First-principles data

PBE+D3(BJ) predicts that hexagonal indium(II) telluride [P6_3/mmc, #194] has a volume of 29.9 Å³ per atom. Experiment gives InTe (Fm-3m) a volume of 29.22 Å³/atom (diffraction).